Simulation summary

Cu2SeTe (P-6m2) / GGA-PBE / density of electronic states g(E) within roughly 0.2 eV on either side of the Fermi level: 0.587 states/eV per atom / mean carrier speed at the Fermi energy: 6.380 10⁵ m/s
Mn (Fm-3m), at 8 GPa / DFT-LDA (remark: doubtful) / density of electronic states g(E) within roughly 0.2 eV on either side of the Fermi level: 1.475 states/eV per atom / mean carrier speed at the Fermi energy: 4.073 10⁵ m/s
Al4NiRu (R-3m) / GGA-PBEsol / density of electronic states g(E) within roughly 0.2 eV on either side of the Fermi level: 0.549 states/eV per atom
B2 AlRu, pressurized to 12 GPa / SCAN / density of electronic states g(E) within roughly 0.2 eV on either side of the Fermi level: 0.707 states/eV per atom / mean carrier speed at the Fermi energy: 6.155 10⁵ m/s
ZrTiPd2Si4 (Pm) / r²SCAN / density of electronic states g(E) within roughly 0.2 eV on either side of the Fermi level: 0.268 states/eV per atom
ordered Si0.5Sn0.5 (Cm), +0.75% [010] uniaxial strain / PBE+SOC / density of electronic states g(E) within roughly 0.2 eV on either side of the Fermi level: 0.063 states/eV per atom
LaNi2Si3 (P6/mmm), +2.4% biaxial strain in the (0001) plane, other dimensions held / GGA-PBE / density of electronic states g(E) within roughly 0.2 eV on either side of the Fermi level: 0.482 states/eV per atom
SbGaPAs (Pmm2) / r²SCAN / density of electronic states g(E) within roughly 0.2 eV on either side of the Fermi level: 0.422 states/eV per atom / mean carrier speed at the Fermi energy: 5.633 10⁵ m/s
Au2InSb3 (P3m1), pressurized to 1.5 GPa / GGA-PBE / density of electronic states g(E) within roughly 0.2 eV on either side of the Fermi level: 0.525 states/eV per atom
ordered BeIr2Ga0.5Al0.5 (R-3m), +1.6% (0001) biaxial strain / DFT-LDA / density of electronic states g(E) within roughly 0.2 eV on either side of the Fermi level: 0.281 states/eV per atom
NiPdPt2Fe2 (Cm), under uniaxial strain of +3.6% in the [100] direction, other dimensions fixed / GGA-PBE / density of electronic states g(E) within roughly 0.2 eV on either side of the Fermi level: 0.868 states/eV per atom / spin polarization around the Fermi energy: -54.74 % / maximum local spin moment: 3.018 μB
CuMn3As2 (P4mm), +2.4% [110] uniaxial strain / DFT-LDA / density of electronic states g(E) within roughly 0.2 eV on either side of the Fermi level: 0.674 states/eV per atom / spin polarization around the Fermi energy: -32.09 % / maximum local spin moment: 3.432 μB
In2TeP (Imma) / DFT-LDA / density of electronic states g(E) within roughly 0.2 eV on either side of the Fermi level: 0.218 states/eV per atom
PbSi2 (C2/m) / rev-vdW-DF2 (remark: doubtful) / density of electronic states g(E) within roughly 0.2 eV on either side of the Fermi level: 0.091 states/eV per atom
Al2Co3Ru3 (P-6m2) / r²SCAN / density of electronic states g(E) within roughly 0.2 eV on either side of the Fermi level: 1.167 states/eV per atom / spin polarization around the Fermi energy: -27.54 % / maximum local spin moment: 1.683 μB
L10 FeNi (P4/mmm) / GGA-PBEsol / density of electronic states g(E) within roughly 0.2 eV on either side of the Fermi level: 0.630 states/eV per atom / mean carrier speed at the Fermi energy: 4.480 10⁵ m/s / spin polarization around the Fermi energy: -31.36 % / maximum local spin moment: 2.564 μB / ΔE (vs. R-3m phase): -95.91 meV per atom; vs measured: FeNi (alloy, Fm-3m): ordered moment = 2.6 μB (for Fe, neutron diffuse scattering)
NiPt3GeSi3 (Pm) / GGA-PBE / density of electronic states g(E) within roughly 0.2 eV on either side of the Fermi level: 0.275 states/eV per atom
Al5Ni2 (R-3m), -0.8% (0001) biaxial strain / GGA-PBEsol / density of electronic states g(E) within roughly 0.2 eV on either side of the Fermi level: 0.395 states/eV per atom / elastic strain energy: 1.181 meV per atom / half-trace of the in-plane stress tensor (compression negative): -1.688 GPa
Ag2AuPd (Pmm2) / r²SCAN+rVV10 (remark: doubtful: the k-mesh, or the interpolation on it, may be too coarse) / density of electronic states g(E) within roughly 0.2 eV on either side of the Fermi level: 0.291 states/eV per atom / mean carrier speed at the Fermi energy: 9.661 10⁵ m/s
WZr4C5 (R-3m) / rSCAN / density of electronic states g(E) within roughly 0.2 eV on either side of the Fermi level: 0.209 states/eV per atom
PbSnBa2O6 (P4/mmm) / GGA-PBEsol (remark: doubtful) / density of electronic states g(E) within roughly 0.2 eV on either side of the Fermi level: 0.046 states/eV per atom
FeKSSe (Cc), +3.6% (001) biaxial strain / WC (remark: not the ground state) / density of electronic states g(E) within roughly 0.2 eV on either side of the Fermi level: 0.518 states/eV per atom / spin polarization around the Fermi energy: 52.35 % / maximum local spin moment: 2.147 μB
Sn2Mo3Hf3 (R32), -2.4% (11-20) biaxial strain / GGA-PBEsol / density of electronic states g(E) within roughly 0.2 eV on either side of the Fermi level: 0.877 states/eV per atom / elastic strain energy: 17.11 meV per atom / half-trace of the in-plane stress tensor (compression negative): -6.694 GPa
AuGaSSe (R3m), on the lattice of InGaSSe / optB88-vdW / density of electronic states g(E) within roughly 0.2 eV on either side of the Fermi level: 0.683 states/eV per atom / mean carrier speed at the Fermi energy: 3.972 10⁵ m/s